When ZrSn2S3Se3 (#156) is calculated with r²SCAN+D3(BJ), the formation energy is -0.89 eV per atom.
We ran r²SCAN50 on TaMnIrAl (#216) (uniaxial [111] strain of +1.5%, laterally clamped) and found that its computed minimum vertical band gap is 3.972 eV, its E_strained − E_unstrained is 4.960 meV atom⁻¹ and its stress along the uniaxial loading direction (positive for tension) is 7.752 GPa.
We ran DFT-PBEsol on Zn5S2Se3 (#44) (+1.2% uniaxial strain parallel to [010]) and found that its static dielectric constant is 9.9.
We ran r²SCAN+rVV10 on ZrMoTe4 (#59) (remark: without LO-TO splitting) and found that its ω_max(Γ) is 243 1/cm.
We ran AM05 on In4AlSb5 (#160) and found that its cell volume per atom is 33.8 Å³/atom.
We ran PET-OMAD-S (machine-learned potential) on MgRh5 (#155) and found that its lowest optical phonon frequency at Γ (imaginary shown as negative) is 116.6 1/cm.
We ran DFT-PBEsol on ScAl3Si2O10 (#34) and found that its lowest optical phonon frequency at Γ (imaginary shown as negative) is 34.75 1/cm, its direction-averaged optical dielectric constant is 3.006 and its orientationally averaged refractive index in the long-wavelength limit is 1.734.
We ran DFT-PBEsol on Ra4SbP3H4 (R3m) (remark: without LO-TO splitting) and found that its ω_max(Γ) is 2106 1/cm.
We ran DFT (r2SCAN) on InGaN2 (#160) and found that its ρ is 6.559 g/cc, its mean distance to the closest neighbouring atom is 2.010 Å, its cell parameter a is 3.353 Å, its lattice parameter c is 33.17 Å and its average distance from the N site to its 4 nearest neighbors is 2.062 Å.
When CdB2PbO6 (R-3) is calculated with SevenNet-0 (machine-learned potential), the isotropic shear modulus μ (Hill approximation) is 38.47 GPa, the E_VRH is 102.1 GPa, the C11 is 192.1 GPa, the C12 is 90.21 GPa, the C13 is 66.35 GPa and the C33 is 106.8 GPa.
When Cu2HfP2 (#164) (under 8 GPa pressure) is calculated with r²SCAN-L, the density of states N(E) averaged over approximately EF ± 0.2 eV is 0.107 states/eV per atom.
We ran DFT-PBEsol on La2CuPS5 (#46) (remark: doubtful) and found that its CBM effective mass is 0.55 m_0.
When Ti4N2PSe (#187) is calculated with MACE-MPA-0 (machine-learned potential), the C44 is 140.3 GPa, the Poisson's ratio (Voigt–Reuss–Hill average) is 0.258, the vL (polycrystal) is 7.983 km/s, the shear sound speed (polycrystalline) is 4.559 km/s and the elastic Debye temperature θD is 647.9 K.
When CsKRb2Mg4Sb4 (I4mm) is calculated with vdW-DF2, the cell volume per atom is 36.5 Å³/atom.
When MoV2N (#129) is calculated with hybrid DFT (HSE06), the cell volume per atom is 11.4 Å³/atom.
When Zn2InGa3O8 (R-3m) is calculated with PET-OMAD-S (machine-learned potential) (remark: without LO-TO splitting), the ω_max(Γ) is 647 1/cm.
We ran DFT (r2SCAN) on Cd2ZrN2 (P-3m1) and found that its formation energy is -0.67 eV per atom.
We ran PET-OMAD-S (machine-learned potential) on ThCr2Si2-type BaRu2As2 and found that its C44 is 34.09 GPa, its Poisson's ratio (Voigt–Reuss–Hill average) is 0.284, its vL (polycrystal) is 4.064 km/s, its shear sound speed (polycrystalline) is 2.232 km/s and its elastic Debye temperature θD is 269.3 K. Measurements on it find a Debye temperature of 271 K (ThCr2Si2-type tetragonal, ceramic, calorimetric, low-temperature heat capacity).
When Al2SSe2 (#9) ((010)-plane biaxial strain: -2%) is calculated with DFT-PBEsol, the static dielectric constant is 9.9.
We ran PET-OMat-S (machine-learned potential) on InSnAs (#216) (remark: without LO-TO splitting) and found that its ω_max(Γ) is 94 1/cm.
We ran PET-OMAD-S (machine-learned potential) on LiCaRuGa3 (#160) and found that its isotropic shear modulus μ (Hill approximation) is 43.70 GPa, its E_VRH is 111.4 GPa, its C11 is 126.8 GPa, its C12 is 45.03 GPa, its C13 is 59.30 GPa and its C33 is 174.8 GPa.
When SbNS2F6 (#12) is calculated with rVV10, the cell volume per atom is 16.5 Å³/atom.
We ran DFT-PBEsol on OsRuFe2P8 (#12) (-1% uniaxial strain parallel to [001]) and found that its computed minimum vertical band gap is 0.321 eV.
We ran MVS on CdZnS2 (#160) (-1.6% uniaxial strain parallel to [0001]) and found that its computed bandgap energy is 2.46 eV.